Calculated properties

Calculations on Ca6MgCd3In2 (I4mm) with DFT (PBEsol) yield a volume of 27.4 Å3/atom. With r2SCAN meta-GGA, we obtain for Ti₃ZnIn₂ (P4/mmm) a volume of 17.7 Å3/atom. Calculations on Y2In2GaN5 (R-3m) with HISS yield a volume of 12.4 Å3/atom. Calculations on MoS₂ (P6̄m2) with vdW-DF3-opt2 yield a volume of 19.4 Å3/atom. Experiment gives MoS2 (R3m) a volume of 17.61 Å³/atom (diffraction). With DFT (PBEsol), we obtain for Y₂LaSi₆ (P6/mmm) a volume of 19.4 Å3/atom. With EAM (force field), we obtain for Zr₂PdCu₃Al₂ (P3m1) a volume of 16.5 Å3/atom. With DFT-LDA, we obtain for Mg₂Pd₃Sn (P3̄m1) a volume of 15.8 Å3/atom. With PBEsol+U, we obtain for AuCuGa₂O₄ (P6̄m2) a volume of 11.4 Å3/atom. With r2SCAN meta-GGA, we obtain for KBaSc₂O₆ (P4/mmm) a volume of 14.5 Å3/atom. Calculations on LiMgBN₂ (I4̄m2) with r2SCAN meta-GGA yield a volume of 12.5 Å3/atom. Calculations on FrFeF₆ (R3̄m) with DFT-LDA yield a volume of 15.7 Å3/atom. Calculations on Sr₂BaCd (P4mm) with DFT (PBEsol) yield a volume of 43.7 Å3/atom.